Experiment gives HfO2 (P21/c) a volume of 11.53 Å³/atom (diffraction). According to r2SCAN+rVV10, o-hafnium oxide in Pca2_1, orthorhombic has a volume per atom of 11.0 A^3/atom.
At the r²SCAN level, L10 TiGa in P4/mmm, tetragonal (ISPIN = 1) shows a volume per atom of 15.4 A^3/atom.
According to r²SCAN, tetragonal Nb5W4 in I4/mmm, tetragonal has a volume per atom of 16.9 A^3/atom.
According to r²SCAN, Sc5HfN4 in C2/m has a volume per atom of 14.0 A^3/atom.